Simulation summary

We ran DFT-HSE06 on Pd7Sb (space group Fm-3m) and found that its calculated band gap E_g is 0.00 eV. When tetragonal La3GaIn2 (space group P4/mmm) is calculated with DFT-r2SCAN, the calculated band gap E_g is 0.00 eV. When trigonal BaLa2O3 (space group P-3m1) is calculated with AM05, the calculated band gap E_g is 0.00 eV. We ran DFT-r2SCAN on In2NAs (space group P3m1) (-3% biaxial strain in the (10-10) plane) and found that its calculated band gap E_g is 0.00 eV. When SrAl2Te4 (space group P4/nbm) (-3% biaxial strain in the (110) plane) is calculated with DFT-HSE06, the calculated band gap E_g is 1.93 eV. When orthorhombic SrHfO3 (space group Cmcm) (in the unit cell of SrPtO3) is calculated with DD-r2SCANH, the calculated band gap E_g is 5.58 eV. In the lab, unstrained SrHfO3 (cubic perovskite, Pm-3m) shows a band gap of 6.1 eV. When tetragonal AlP (space group P4_2/mnm) (uniaxial strain ε = -3% along [001]) is calculated with TASK, the calculated band gap E_g is 2.72 eV. When unstrained AlP (phase not stated) is measured, the band gap is 2.5 eV (at 0 or 4 K). When MgBe2SeS2 (space group Cc) (+2.4% uniaxial strain along [001]) is calculated with DFT-HSE06, the calculated band gap E_g is 3.89 eV. We ran DFT-HSE06 on orthorhombic MgCdSTe (space group Pmm2) ((001) in-plane biaxial strain of -4.5%) and found that its calculated band gap E_g is 1.59 eV. When tetragonal Zn4SnSiO8 (space group I-4) is calculated with DFT-PBEsol, the calculated band gap E_g is 1.74 eV. We ran DFT-PBEsol on Zn4SeS2Te (space group I-4) (-1% biaxial strain in the (100) plane) and found that its calculated band gap E_g is 1.44 eV. When SrSn2Te3 (space group C2/m) is calculated with DFT-PBEsol, the calculated band gap E_g is 0.62 eV. We ran SOGGA11-X on Ruddlesden-Popper Ba2SnO4 (space group I4/mmm) and found that its calculated band gap E_g is 6.47 eV. We ran HISS on rhombohedral SnB2TiO6 (space group R-3) (+1.6% (11-20) biaxial strain, out-of-plane dimension fixed) and found that its calculated band gap E_g is 3.86 eV. When Cr3Si (space group Pm-3n) (-1% biaxial strain in the (111) plane) is calculated with DFT-HSE06, the calculated band gap E_g is 0.00 eV. In the lab, unstrained Cr3Si (A15, Pm-3n) shows a band gap of 0 eV (metallic, no gap). When tetragonal Na3LiO2 (space group P-4m2) is calculated with BLYP, the calculated band gap E_g is 2.48 eV. We ran DFT-HSE06 on tetragonal LaHf2Ga2 (space group I4/mmm) and found that its calculated band gap E_g is 0.00 eV. We ran vdW-DF3-opt2 on tetragonal Pb2SiO4 (space group I4/mmm) and found that its calculated band gap E_g is 1.48 eV. We ran DFT-HSE06 on hexagonal FeGe (space group P6/mmm) (-2.4% uniaxial strain along [1-100]) and found that its calculated band gap E_g is 0.00 eV. Experimentally, unstrained FeGe (hexagonal kagome (CoSn type), P6/mmm) has a band gap of 0 eV (metallic, no gap). When CoAl3 (space group P4/mmm) is calculated with DFT-HSE06, the calculated band gap E_g is 0.00 eV. When monoclinic La2Ag2O5 (space group C2/m) (-4.5% (100) biaxial strain, out-of-plane dimension fixed) is calculated with DFT-HSE06, the calculated band gap E_g is 0.00 eV. When trigonal SnCdS2 (space group P3m1) is calculated with DFT-HSE06, the calculated band gap E_g is 1.56 eV. We ran DFT-HSE06 on tetragonal Ta2Pt3 (space group I4/mmm) and found that its calculated band gap E_g is 0.00 eV. We ran HSE12 on orthorhombic GaAl2B2As5 (space group Imm2) and found that its calculated band gap E_g is 1.38 eV. We ran DFT-HSE06 on tetragonal ZrTi2ZnIn2 (space group I4/mmm) and found that its calculated band gap E_g is 0.00 eV. When monoclinic HfMoGe4 (space group C2/m) is calculated with HISS, the calculated band gap E_g is 0.00 eV. We ran DFT-HSE06 on tetragonal Y4SbS3 (space group I4/mmm) and found that its calculated band gap E_g is 0.00 eV. When rhombohedral BaGeF6 (space group R-3m) (in the unit cell of BaSiF6) is calculated with DSH, the calculated band gap E_g is 12.48 eV. When rhombohedral BiLuO3 (space group R3c) is calculated with optB88-vdW, the calculated band gap E_g is 3.11 eV. We ran DFT-HSE06 on Ga3AlN4 (space group P-43m) (+2.4% biaxial strain in the (001) plane, other dimensions held) and found that its calculated band gap E_g is 3.19 eV. When Al0.25Ga0.75N (alloy) is measured, the optical gap is 4.2 eV (film, nanostructure, 10 K, approximate absorption edge, waveguide layer in GaN quantum dot heterostructure, photoluminescence excitation). We ran LDA (VWN) on trigonal W2TiMoSe8 (space group P3m1) and found that its calculated band gap E_g is 0.00 eV. When LaAlSi (space group P-6m2) is calculated with MS1, the calculated band gap E_g is 0.00 eV.